Ga2TeSe in P-6m2, +2.4% biaxial strain in the (0001) plane / PET-OMat-S+D3(BJ) (machine-learned potential) / mean atomic volume: 28 Å^3/atom
Al2 B1 Ga1 N4 in P3m1, #156 / PET-OMAD-S (machine-learned potential) / mean atomic volume: 10 Å^3/atom
Ti3Ag in Pm-3m / MACE-MPA-0 (machine-learned potential) / mean atomic volume: 17 Å^3/atom; vs measured: Ti3Ag (P4/mmm): volume = 17.31 Å³/atom (diffraction)
S3 Ta1 Te1 W1 in P3m1, #156 / DFT (LDA) / mean atomic volume: 19 Å^3/atom
LaLuO3 in P3m1 / revPBE / mean atomic volume: 15 Å^3/atom
Pt4S3Se3Te2 in Pm, -0.8% uniaxial strain along [010] / DFT-PBEsol / mean atomic volume: 21 Å^3/atom
PrHg2 in P6/mmm / DFT-PBE (remark: not the ground state) / mean atomic volume: 26 Å^3/atom
ordered Mg0.5Zn0.5O in P4/mmm, #123 / PET-OMAD-S (machine-learned potential) / mean atomic volume: 10 Å^3/atom
ordered Si0.5Ge0.125Sn0.375 in P2, #3 / DFT (r2SCAN) / mean atomic volume: 25 Å^3/atom
Ge in Ia-3, #206 / PET-OMat-S (machine-learned potential) / mean atomic volume: 22 Å^3/atom; vs measured: Ge (Fd-3m): volume = 22.63 Å³/atom (298 K, diffraction)
orthorhombic perovskite YScO3 / MACE-MPA-0 (machine-learned potential) / mean atomic volume: 13 Å^3/atom
ZrO2 in Pca21 / DFT (r2SCAN) / mean atomic volume: 11 Å^3/atom; vs measured: volume = 11.28 Å³/atom (diffraction)